Calculated properties

Q: What does HSE06@PBE give for a sheet of Mo2SSe3 (+1.5% uniaxial strain along a shortest lattice vector) (remark: doubtful)?
A: The conduction band minimum below the vacuum level is 3.33 eV.

Task: estimate the PBEsol result for anti-CdCl2-type Cs2O ((0001) plane strained biaxially by +2%, remaining dimensions unchanged) (remark: without LO-TO splitting).
Answer: highest-frequency Γ mode without LO–TO splitting 274 1/cm

Q: What does HSE06@PBE give for ilmenite-type ZnSiO3 (R-3)?
A: The calculated min. direct gap is 6.069 eV.

Q: What does PBEsol give for monoclinic HfO2 (P21/c) (+3% biaxial strain in the (001) plane, other dimensions held)?
A: The conduction-band effective mass is 1.46 m0.

Task: estimate the PBEsol result for BC8 Ge ((110) in-plane biaxial strain of -1.5%).
Answer: D(E) averaged from about 0.2 eV below to about 0.2 eV above EF 0.204 states/eV per atom, strain energy Es 4.091 meV/atom and half-trace of the in-plane stress tensor (compression negative) -2.021 GPa

Q: What does MACE-MPA-0 (machine-learned potential) give for Fe2GeSi (P-6m2)?
A: The polycrystalline shear modulus in the Voigt-Reuss-Hill approximation is 90.42 GPa, the VRH Young's modulus is 227.2 GPa, the elastic stiffness constant C11 is 289.9 GPa, the elastic stiffness constant C12 is 112.7 GPa, the elastic stiffness constant C13 is 76.04 GPa and the elastic stiffness constant C33 is 291.4 GPa.

Task: estimate the PBEsol result for Si5GeP8 (Pm).
Answer: atomic volume 20.7 Å³/atom

Q: What does TPSS give for cubic Ba2BiTaO6 (remark: doubtful: it includes the strain energy of another functional's geometry)?
A: The E_form is -2.56 eV atom⁻¹.

Q: What does Stillinger-Weber (force field) give for ZnTe (P63mc)?
A: The atomic volume is 28.4 Å³/atom.
Measurements on ZnTe (F-43m) find a volume of 28.08 Å³/atom (diffraction).

Task: estimate the SevenNet-l3i5 (machine-learned potential) result for Li2Br3 (R-3c) (remark: doubtful: it relaxed to a cell whose proportions differ from the given one's by over 8%).
Answer: atomic volume 24.6 Å³/atom

Q: What does PBE give for Ni (Fm-3m)?
A: The K0 is 196 GPa.
Experimentally, it has a bulk modulus of 188 GPa (fcc, 0 K).

Task: estimate the PBE result for SiO2 (Pna21).
Answer: calculated min. direct gap 5.624 eV
Experiment gives SiO2 (P42/mnm) an optical gap of 8.75 eV (single crystal, 290 K, optical absorption threshold).